Simulation summary

We ran PET-OMat-S (machine-learned potential) on SmLaRh2Ni2 in Imm2, #44 and found that its bulk modulus is 117 GPa.

When NiAg in P4/mmm, #123 is calculated with SevenNet-0 (machine-learned potential), the bulk modulus is 129 GPa.

When SnSSe in P3m1 (on the lattice of GeSSe) is calculated with LDA, the bulk modulus is 80 GPa.

We ran PET-OMAD-S (machine-learned potential) on CaHfAu2Sn4 in P4/mmm, #123 and found that its bulk modulus is 75 GPa.

When hexagonal moly disilicide is calculated with PET-MAD-S 1.6 (machine-learned potential), the bulk modulus is 169 GPa. Experiment gives MoSi2 (tetragonal, I4/mmm) a bulk modulus of 188.7 GPa (298 K, about 95% dense, 5.966 g/cc).

When rutile-type nickelous fluoride is calculated with GGA-PBEsol, the bulk modulus is 127 GPa. In the lab, NiF2 (P42/mnm) shows a bulk modulus of 120.7 GPa (adiabatic).

When lead(II) zirconate (PbZrO3) in Pm-3m, #221 (under 5 GPa pressure) is calculated with SevenNet-l3i5 (machine-learned potential), the bulk modulus is 174 GPa. Measurements on PbZrO3 (orthorhombic (I), Pbam) at ambient pressure find a bulk modulus of 154 GPa (K0' fixed at 4, Birch-Murnaghan fit, X-ray diffraction).

When MgPbO2 in P4/nmm is calculated with GGA-PBE, the bulk modulus is 38 GPa.

When Ti3CN2 in C2/m, #12 (C2/m ordering) is calculated with GFN1-xTB (tight binding), the bulk modulus is 247 GPa.

We ran r²SCAN+SOC on TaZn2 in Fd-3m, #227 (same cell size and shape as HfZn2) and found that its bulk modulus is 104 GPa.

When bcc elemental rubidium is calculated with PET-OMat-S (machine-learned potential), the bulk modulus is 4 GPa. In experiments on it, the bulk modulus is 2.5 GPa (bcc).

When BaGaGeH in P3m1, #156 is calculated with GGA-PBEsol, the bulk modulus is 49 GPa.

We ran PBE+D3(BJ) on B3 aluminum monophosphide and found that its bulk modulus is 86 GPa. Experiment gives it a bulk modulus of 95 GPa.

We ran SevenNet-0 (machine-learned potential) on ordered Hf0.5Ti0.5WSi2 in Pmm2, #25 and found that its bulk modulus is 196 GPa.

When K2TaPO6 in Fm-3m, #225 is calculated with GGA-PBEsol, the bulk modulus is 220 GPa.

We ran PET-OMat-S (machine-learned potential) on Ti5MoC6 in C2/m and found that its bulk modulus is 265 GPa.

When FeCoNi2 in Pmma, #51 is calculated with EAM (force field), the bulk modulus is 160 GPa.

We ran MACE-MPA-0 (machine-learned potential) on ordered In0.5GaAl0.5O3 in R3, #146 and found that its bulk modulus is 184 GPa.

We ran PET-MAD-S 1.6 (machine-learned potential) on AgCu2Al in P3m1, #156 and found that its bulk modulus is 120 GPa.

When half-Heusler HfPdSn in F-43m is calculated with GGA-PBEsol, the bulk modulus is 138 GPa.

We ran MACE-MPA-0 (machine-learned potential) on Hf3AlC2 in P63/mmc, #194 (same cell size and shape as Ti3AlC2) and found that its bulk modulus is 333 GPa.

We ran r²SCAN on ordered Sn0.5Ge0.5 in P63mc, #186 and found that its bulk modulus is 55 GPa.

When PTaBr8 in P2/m is calculated with PBE+D3(BJ), the bulk modulus is 16 GPa.

We ran PET-OMAD-S (machine-learned potential) on TiTaC2 in P4/mmm, #123 and found that its bulk modulus is 271 GPa.

When tetragonal rutile vanadium(IV) oxide is calculated with GGA-PBEsol, the bulk modulus is 248 GPa. In the lab, VO2 (monoclinic M1, P21/c) shows a bulk modulus of 194 GPa (single crystal, 300 K, single-crystal XRD equation of state).

When tellurium (Te) in Pm-3m, #221 is calculated with LDA, the bulk modulus is 61 GPa. In experiments on Te (trigonal chain structure, P3121), the bulk modulus is 19.4 GPa (high-pressure x-ray diffraction).

When In5GaN3As3 in Cm, #8 is calculated with PET-MAD-S 1.6 (machine-learned potential), the bulk modulus is 87 GPa.

When SrCdBiF in P4/nmm, #129 is calculated with SevenNet-l3i5 (machine-learned potential) (remark: doubtful: it relaxed to a cell whose proportions differ from the given one's by over 8%), the bulk modulus is 45 GPa.

When HfTi2TaSi8 in Pm, #6 is calculated with PET-OMAD-S (machine-learned potential), the bulk modulus is 140 GPa.

We ran MACE-MPA-0 (machine-learned potential) on Mg2CdZn3Te6 in P3m1, #156 and found that its bulk modulus is 40 GPa.

We ran SevenNet-0 (machine-learned potential) on ordered Cd0.75Zn0.25Se0.5Te0.5 in P3m1, #156 and found that its bulk modulus is 39 GPa.

We ran rigid-ion Morse (force field) on Sc2GeSiO7 in Cm, #8 and found that its bulk modulus is 162 GPa.